RbCuMnN2 (No. 115) / DFT-PBE / lattice constant a: 3.612 Å / lattice constant c: 6.386 Å / density: 4.622 g/cm³ / mean distance to the nearest neighbour: 2.189 Å / shortest distance from Mn to its first shell of neighbours: 1.998 Å / longest distance from Mn to its first shell of neighbours: 1.998 Å
ScVSe2Te2 (No. 187), +1% biaxial strain in the (0001) plane / PBE+D3(BJ) / lattice constant a: 3.459 Å / lattice constant c: 13.56 Å / density: 6.013 g/cm³ / mean distance to the nearest neighbour: 2.713 Å / shortest distance from Sc to its first shell of neighbours: 2.898 Å / longest distance from Sc to its first shell of neighbours: 2.898 Å
YNbCoAu (No. 38) / DFT-r2SCAN / lattice constant a: 3.993 Å / lattice constant b: 3.374 Å / lattice constant c: 11.15 Å / density: 9.675 g/cm³ / mean distance to the nearest neighbour: 2.655 Å / shortest distance from Co to its first shell of neighbours: 2.626 Å
MgPbZr2S6 (No. 25), -1% biaxial strain in the (100) plane / DFT-PBEsol (remark: doubtful: the cells may differ in a second way, such as a distortion that only some of them made, so their differences needn't come from the stated change) / lattice constant a: 4.369 Å / density: 3.754 g/cm³ / mean distance to the nearest neighbour: 2.422 Å / shortest distance from Zr to its first shell of neighbours: 2.316 Å / longest distance from Zr to its first shell of neighbours: 2.655 Å / strain normal to the (100) plane: 0.993 %
HfZrO4 (R-3m) / DFT-PBEsol / lattice constant a: 3.564 Å / lattice constant c: 34.93 Å / density: 8.652 g/cm³ / mean distance to the nearest neighbour: 2.175 Å / shortest distance from Zr to another atom: 2.186 Å
VSiC2 (No. 186) / DFT-PBEsol / lattice constant a: 3.099 Å / lattice constant c: 10.44 Å / density: 3.940 g/cm³ / mean distance to the nearest neighbour: 1.901 Å
L10 NiPt (No. 123), spins alternating (001) planes / DFT-PBEsol / lattice constant a: 2.686 Å / lattice constant c: 3.531 Å / density: 16.55 g/cm³ / mean distance to the nearest neighbour: 2.593 Å
MgScPtSi (No. 186), -1.5% uniaxial strain along [1-100] / DFT-PBEsol / lattice constant a: 4.264 Å / lattice constant c: 8.650 Å / density: 7.055 g/cm³ / mean distance to the nearest neighbour: 2.636 Å / shortest distance from Pt to its first shell of neighbours: 2.456 Å / longest distance from Pt to its first shell of neighbours: 2.485 Å
Pr4Fe3Sb8 (No. 121) / DFT-PBE / lattice constant a: 6.246 Å / lattice constant c: 19.91 Å
NiCu2Zn (No. 123), +2% biaxial strain in the (001) plane / DFT-PBEsol / lattice constant a: 3.613 Å / lattice constant c: 3.555 Å / density: 8.987 g/cm³ / mean distance to the nearest neighbour: 2.534 Å / shortest distance from Cu to its first shell of neighbours: 2.534 Å / longest distance from Cu to its first shell of neighbours: 2.555 Å; vs expt.: unstrained NiCu2Zn (P4/mmm): a = 3.635, c = 3.635 Å
PdPtCo2O4 (No. 12), +2% biaxial strain in the (010) plane / DFT (LDA) / lattice constant a: 12.05 Å / lattice constant b: 2.738 Å / lattice constant c: 4.910 Å / density: 10.01 g/cm³ / mean distance to the nearest neighbour: 1.907 Å / shortest distance from Co to its first shell of neighbours: 1.869 Å
HfMn6Sn6 (No. 191), -0.75% biaxial strain in the (0001) plane / DFT-PBE / lattice constant a: 5.353 Å / lattice constant c: 8.989 Å / density: 9.084 g/cm³ / mean distance to the nearest neighbour: 2.727 Å / shortest distance from Mn to its first shell of neighbours: 2.677 Å / longest distance from Mn to its first shell of neighbours: 2.773 Å; vs expt.: unstrained HfMn6Sn6 (P6/mmm): a = 5.449, c = 8.977 Å (300 K, neutron powder diffraction)
ordered Ge0.5Si2.5N4 (No. 6), -0.75% biaxial strain in the (001) plane / DFT-PBE / lattice constant a: 7.665 Å / lattice constant b: 2.935 Å / lattice constant c: 7.764 Å / density: 3.551 g/cm³ / mean distance to the nearest neighbour: 1.746 Å / shortest distance from N to its first shell of neighbours: 1.725 Å
MoP (P63/mmc), +1% biaxial strain in the (0001) plane / DFT-PBEsol / lattice constant a: 3.226 Å / lattice constant c: 6.356 Å / density: 7.357 g/cm³ / mean distance to the nearest neighbour: 2.448 Å / shortest distance from Mo to its first shell of neighbours: 2.448 Å / longest distance from Mo to its first shell of neighbours: 2.448 Å; vs expt.: unstrained MoP (hexagonal, P-6m2): density = 7.34 g/cm³ (298 K)
orthorhombic iron ditelluride, +1% uniaxial strain along [010] / DFT-PBE / lattice constant a: 5.249 Å / lattice constant b: 6.320 Å / lattice constant c: 3.890 Å / density: 8.005 g/cm³ / mean distance to the nearest neighbour: 2.570 Å / shortest distance from Te to its first shell of neighbours: 2.570 Å; vs expt.: FeTe2 (Pnnm): a = 5.29, b = 6.27, c = 3.86 Å (on the paper's own axes); unstrained FeTe2 (frohbergite, Pnnm): density = 8.092 g/cm³ (298 K, X-ray cell volume)
Nb2CN (No. 59), +1% uniaxial strain along [001] / DFT-PBEsol / lattice constant a: 3.111 Å / lattice constant b: 4.393 Å / lattice constant c: 6.337 Å / density: 8.121 g/cm³ / mean distance to the nearest neighbour: 2.184 Å / shortest distance from Nb to its first shell of neighbours: 2.180 Å
WC-type niobium nitride, +1.5% biaxial strain in the (0001) plane / DFT-PBEsol / lattice constant a: 2.978 Å / lattice constant c: 2.841 Å / density: 8.137 g/cm³ / mean distance to the nearest neighbour: 2.230 Å / shortest distance from Nb to its first shell of neighbours: 2.230 Å / longest distance from Nb to its first shell of neighbours: 2.230 Å; vs expt.: unstrained NbN (WC type, P-6m2): a = 2.95 Å (Nb-rich limit of homogeneity range); unstrained NbN (cubic, Fm-3m): density = 8.36 g/cm³ (theoretical density)
Y2Sc3InN6 (No. 8), -3.6% biaxial strain in the (001) plane / DFT-PBE / lattice constant a: 13.93 Å / lattice constant b: 3.196 Å / lattice constant c: 6.756 Å / density: 5.790 g/cm³ / mean distance to the nearest neighbour: 2.235 Å / shortest distance from Sc to its first shell of neighbours: 2.205 Å
K2CoTe2O6 (No. 12) / PBE+U / lattice constant a: 10.22 Å / lattice constant b: 5.834 Å / lattice constant c: 7.193 Å / β of the conventional cell: 117.4 °
Ti2TaCo6Al3 (Pmm2) / DFT-PBEsol / lattice constant a: 3.353 Å / lattice constant b: 3.900 Å / lattice constant c: 11.37 Å / density: 7.945 g/cm³ / mean distance to the nearest neighbour: 2.470 Å / shortest distance from Ta to its first shell of neighbours: 2.528 Å
BST50 (BaSrTi2O6) (No. 38) / DFT-PBEsol / lattice constant a: 7.856 Å / lattice constant b: 5.594 Å / lattice constant c: 5.606 Å / density: 5.617 g/cm³ / mean distance to the nearest neighbour: 2.068 Å
Na4LiBr5 (I4/mmm), -1% uniaxial strain along [001] / DFT-PBE / lattice constant a: 4.228 Å / lattice constant c: 29.27 Å / density: 3.163 g/cm³ / mean distance to the nearest neighbour: 2.881 Å / shortest distance from Li to its first shell of neighbours: 2.770 Å / longest distance from Li to its first shell of neighbours: 2.990 Å
chromium nitride (CrN) (No. 139), -0.5% biaxial strain in the (001) plane / DFT-PBEsol / lattice constant a: 2.870 Å / lattice constant c: 4.065 Å / density: 6.548 g/cm³ / mean distance to the nearest neighbour: 2.029 Å / shortest distance from Cr to its first shell of neighbours: 2.029 Å / longest distance from Cr to its first shell of neighbours: 2.033 Å; vs expt.: unstrained CrN (cubic, Fm-3m): density = 6.14 g/cm³ (theoretical density)
ReTe2 (R3m) / rev-vdW-DF2 / lattice constant a: 3.699 Å / lattice constant c: 19.74 Å / density: 9.402 g/cm³ / mean distance to the nearest neighbour: 2.702 Å / shortest distance from Re to another atom: 2.702 Å; vs expt.: ReTe2 (orthorhombic, Pbca): density = 9.712 g/cm³ (X-ray density)
Lu4Mn7Ge6 (No. 229) / DFT-PBE / lattice constant a: 8.266 Å
Sr2SnTiO6 (No. 225), at 15 GPa / DFT-PBEsol / lattice constant a: 7.766 Å / density: 6.210 g/cm³ / mean distance to the nearest neighbour: 2.074 Å / shortest distance from Sr to its first shell of neighbours: 2.746 Å / longest distance from Sr to its first shell of neighbours: 2.746 Å / change in volume: -7.176 %
Ta3FeAl2B (No. 227) / DFT-PBE / lattice constant a: 11.70 Å
MnBi2S4, two-dimensional crystal / DFT-PBEsol / lattice constant a: 3.880 Å / mean distance to the nearest neighbour: 2.649 Å / height between the outermost atoms: 9.517 Å
NbMoN2 (No. 44), -1.5% biaxial strain in the (001) plane / DFT-r2SCAN / lattice constant a: 2.871 Å / lattice constant b: 11.24 Å / lattice constant c: 5.082 Å / density: 8.780 g/cm³ / mean distance to the nearest neighbour: 2.180 Å / shortest distance from Mo to its first shell of neighbours: 2.179 Å
CuAgCr2Ti2S8 (No. 44), +1% uniaxial strain along [100] / DFT-r2SCAN / lattice constant a: 7.159 Å / lattice constant b: 7.189 Å / lattice constant c: 10.02 Å / density: 4.042 g/cm³ / mean distance to the nearest neighbour: 2.360 Å / shortest distance from Ag to its first shell of neighbours: 2.413 Å
LiSbS2 (No. 15), -0.8% uniaxial strain along [010] / DFT-PBEsol / lattice constant a: 7.611 Å / lattice constant b: 7.546 Å / lattice constant c: 6.662 Å / density: 4.077 g/cm³ / mean transverse strain: 0.137 %; vs expt.: LiSbS2 (C2/c): a = 8.021, b = 7.924, c = 6.699 Å (293 K, powder X-ray diffraction, on the paper's own axes)
ordered AlP0.75As0.25 (No. 38), +2% biaxial strain in the (001) plane / DFT-PBE / lattice constant a: 4.011 Å / lattice constant b: 8.022 Å / lattice constant c: 10.90 Å / density: 2.611 g/cm³ / mean distance to the nearest neighbour: 2.411 Å / shortest distance from Al to its first shell of neighbours: 2.397 Å